DFT results

HSE06 gives Sn2ZnIr2Ti2 [R3m, No. 160] a calculated energy band gap of 1.09 eV. HSE06 gives In5As3S3 [Pmm2, No. 25] a calculated energy band gap of 0.97 eV. r2SCAN predicts that PbZnTe2 [P3m1] has a calculated energy band gap of 1.27 eV. HSE06 gives Sb2SiO5 [C2/c, No. 15] a calculated energy band gap of 4.41 eV. As measured, KBiSe2 (R-3m) has a band gap of 1.09 eV (powder, diffuse reflectance). DD-r2SCANH with spin-orbit coupling predicts that KBiSe2 [R-3m] has a calculated energy band gap of 1.41 eV. r2SCAN+rVV10 gives Mg2PBr [R-3m, No. 166] a calculated energy band gap of 1.58 eV. HSE06 predicts that CaKBr2Cl [Cmcm, No. 63] has a calculated energy band gap of 5.96 eV. HSE06 predicts that Ba2LuBiO6 [Fm-3m] has a calculated energy band gap of 3.64 eV. r2SCAN+rVV10 predicts that SnSrK [P6_3/mmc, No. 194] has a calculated energy band gap of 0.00 eV. HSE06 gives K2SbO2(PO4) [Pnma] a calculated energy band gap of 4.70 eV. In the lab, LaVO4 (monoclinic monazite, P21/c) shows a band gap of 3.5 eV (powder). HSE06 gives zircon-type lanthanum vanadate a calculated energy band gap of 4.58 eV. DD-r2SCANH with spin-orbit coupling predicts that La3Si6N11 [P4bm, No. 100] has a calculated energy band gap of 4.91 eV. G0W0 with spin-orbit coupling predicts that scheelite-type silver perrhenate has a calculated energy band gap of 4.03 eV. HSE06 predicts that SnKAsS [P3m1, No. 156] has a calculated energy band gap of 0.83 eV. HSE06 gives SnGa4S4 [I-4, No. 82] a calculated energy band gap of 2.34 eV. HSE06 predicts that Zn2Ge2AsP3 [Fmm2] has a calculated energy band gap of 0.65 eV. rev-vdW-DF2 gives NaH3SSe [Cc, No. 9] a calculated energy band gap of 2.62 eV. r2SCAN+rVV10 gives CrV7B8P4 [P-6m2, No. 187] a calculated energy band gap of 0.00 eV. r2SCAN gives In4Se5 [Pm, No. 6] a calculated energy band gap of 1.06 eV. r2SCAN predicts that Sn4Cu8Ca3 [P6_3mc, No. 186] has a calculated energy band gap of 0.00 eV. r2SCAN+rVV10 predicts that Ge3TeI2Br2 [P-3m1, No. 164] has a calculated energy band gap of 1.45 eV. HSE06 predicts that Zr2CeN4 [R-3m, No. 166] has a calculated energy band gap of 2.19 eV. HSE06 gives VNCl4 [P-1, No. 2] a calculated energy band gap of 2.66 eV. GW (G0W0@r2SCAN) gives Ga2Br3Cl [Cm, No. 8] (start: r²SCAN) a calculated energy band gap of 4.77 eV. HSE06 gives TlNaKPO4 [P2_1/m, No. 11] a calculated energy band gap of 5.04 eV. DD-r2SCANH with spin-orbit coupling predicts that RbInSi2S6 [I4/mcm] has a calculated energy band gap of 5.11 eV. HSE06 predicts that K3NaS4O6 [P-3m1, No. 164] has a calculated energy band gap of 5.00 eV. HSE06 predicts that CsSb5Te8 [C2/m, No. 12] has a calculated energy band gap of 0.61 eV. DD-r2SCANH with spin-orbit coupling predicts that sodium tin trichloride (NaSnCl3) [Pnma, No. 62] has a calculated energy band gap of 5.31 eV. HSE06 predicts that BeCO3 [Cmc21] has a calculated energy band gap of 6.05 eV. r2SCAN predicts that Mg2SnP2 [P-3m1] has a calculated energy band gap of 0.44 eV. Experiment gives NaSbTe2 (alloy, Fm-3m) a band gap of 0.47 eV. r2SCAN predicts that NaSbTe2 [Fd-3m, No. 227] has a calculated energy band gap of 1.13 eV.